Calculated properties

BaVN2 (P4/nmm) by HISS -> calculated band gap E_g 0.00 eV
BaSrZn2Sn2 (P-3m1) by r²SCAN+SOC -> formation energy per atom -0.63 eV/atom
AuCu5Sn2 (I4/mmm) by r2SCAN -> basal-plane resistivity due to electron-phonon scattering at 300 K 9.079 uOhm cm, phonon contribution to the c-axis resistivity at 300 K 9.596 uOhm cm, electron-phonon coupling constant λ 0.438, electron mean free path at 300 K 10.05 nm
Mg3SSe2 (Immm) by BEEF-vdW -> calculated band gap E_g 2.07 eV
Ag2InGaSe4 (I-4) by HSE06 (remark: without LO-TO splitting) -> highest-frequency Γ mode without LO–TO splitting 237 cm⁻¹
WSi3C4 (Amm2) by GFN1-xTB (tight binding) (remark: without LO-TO splitting) -> highest-frequency Γ mode without LO–TO splitting 746 cm⁻¹
Ga2IClBr4 (P1) by HSE06+D3(BJ) -> electron effective mass m* 0.81 m₀
Ti2Mn2Al3Ga (I4mm) by PBEsol+DMFT -> largest long-lived d-shell local moment in the paramagnetic state 2.396 μB, highest instantaneous on-site magnetic moment of the d electrons 2.846 μB
K2AuI (Fm-3m) by SevenNet-l3i5 (machine-learned potential) -> average volume per atom 38.2 Å³/atom
AuBO2 (Cc), on the lattice of AgBO2 by r2SCAN -> lowest zone-center optical phonon frequency (negative if imaginary) 75.36 cm⁻¹
SrCuH3 (Cmc21), at 10 GPa by r2SCAN -> lattice parameter a 4.775 Å, unit-cell edge length b 10.08 Å, c-axis length 4.345 Å, ρ 4.898 g cm⁻³, average nearest-neighbour interatomic distance 1.749 Å, shortest H nearest-neighbour distance 1.585 Å
AgCdInSe3 (Cm) by evGW0@r²SCAN -> calculated band gap E_g 0.50 eV
Ba2Au2Zn (Immm) by r2SCAN -> average volume per atom 29.8 Å³/atom
smithsonite (ZnCO3), at 4.5 GPa by r2SCAN -> volumetric strain -3.150 %
Cu2HfBr6 (R-3) by PBEsol -> VRH shear modulus G 8.72 GPa, Young's modulus E in the Hill approximation 22.55 GPa, single-crystal elastic constant C11 33.64 GPa, single-crystal elastic constant C12 11.63 GPa, single-crystal elastic constant C13 9.58 GPa, single-crystal elastic constant C33 34.54 GPa
Cs4Au2PSb (Amm2) by PBEsol -> formation energy per atom -0.48 eV/atom
CaMnF6 (R-3m), on the lattice of SrMnF6 by r2SCAN -> highest spin magnetic moment among all atomic sites 2.581 μB
Te2SbAsI2 (Pm) by LDA (remark: doubtful: it includes the strain energy of another functional's geometry) -> mixing energy relative to TeAsI and TeSbI in the P21/m structure 9.436 meV/atom
Ba3Sc2Cu2O5S2 (I4/mmm), uniaxial strain ∥ [001]: -2.25% by HSE06 -> calculated band gap E_g 2.96 eV [observed: unstrained Ba3Sc2Cu2O5S2 (I4/mmm): band gap = 3.27 eV (powder, diffuse reflectance)]
CaTe (F-43m) by r2SCAN -> average volume per atom 44.3 Å³/atom [observed: CaTe (Fm-3m): volume = 31.93 Å³/atom (diffraction)]
MgHg3Te4 (P-43m) by HSE06 -> calculated E_g (direct) 0.714 eV
Zn2MgAl2 (I4/mmm) by PBEsol -> D(E) averaged from about 0.2 eV below to about 0.2 eV above E_F 0.284 states/eV per atom, isotropically averaged Drude plasma energy 7.242 eV, in-plane Drude plasma frequency 8.241 eV, c-axis Drude plasma frequency 4.637 eV, (ρλ)_avg over directions 11.25 10⁻¹⁶ Ω m², ρλ figure of merit for basal-plane transport 8.869 10⁻¹⁶ Ω m²
Ba3SrSi8 (R32) by PBEsol -> incompressibility 59 GPa
RbCdCl3 (P63/mmc) by rev-vdW-DF2 -> electron effective mass m* 0.40 m₀